## Mn-Co-Ga compound MnCo2Ga3 in P4/mmm
DFT-PBEsol results
volume: 11.9 Å³/atom

## LiAg2TlSe2 (lithium silver thallium selenide) in P-3m1
DFT (LDA) results
volume: 20.9 Å³/atom

## Mn-Al compound Mn2Al in I4/mmm, +1% biaxial strain in the (110) plane
hybrid DFT (HSE06) results
volume: 11.3 Å³/atom

## Ag-Zn-Al compound Ag2Zn5Al in Pbam, +3% biaxial strain in the (010) plane
DFT-PBEsol results
volume: 15.4 Å³/atom

## Ti-Co-Au compound Ti4CoAu in P4/mmm
DFT-PBEsol results
volume: 15.1 Å³/atom

## AmI2 (americium iodide) in P2_1/c
DFT-PBEsol results
remark: doubtful
volume: 37.0 Å³/atom
expt.: volume = 41.68 Å³/atom (diffraction)

## Pd8SbP2 in C2/m, -0.75% biaxial strain in the (100) plane
DFT (r2SCAN) results
volume: 15.3 Å³/atom

## Y3AlTe6 (yttrium aluminum telluride) in R-3, at 2 GPa
DFT-PBEsol results
volume: 29.4 Å³/atom

## Ba-Au compound BaAu in Pnma, -0.75% uniaxial strain along [010]
PET-MAD-S 1.6 (machine-learned potential) results
volume: 33.1 Å³/atom
expt.: unstrained BaAu (Pnma): volume = 32.83 Å³/atom (diffraction)

## double perovskite Ba2ErNbO6
DFT (r2SCAN) results
volume: 14.9 Å³/atom

## Ag2 Hg1 S3 Si1 Te1 in Cm, +1% biaxial strain in the (010) plane
PET-OMAD-S (machine-learned potential) results
volume: 23.6 Å³/atom

## Pb2RuTaO6 (lead ruthenium tantalum oxide) in P4/mmm, at 10 GPa
DFT (r2SCAN) results
volume: 12.4 Å³/atom

## NiAuSb4 (nickel gold antimonide) in P4/mmm
TM results
volume: 23.2 Å³/atom

## MnAl2Ge (manganese aluminum germanide) in Cmcm, -3% biaxial strain in the (010) plane
DFT-PBEsol results
volume: 14.0 Å³/atom

## Ti2VSi3 (titanium vanadium silicide) in Amm2
DFT (LDA) results
volume: 13.3 Å³/atom

## Ba-Ir-Rh-In compound BaIrRh2In4 in R-3m
hybrid DFT (HSE06) results
volume: 22.6 Å³/atom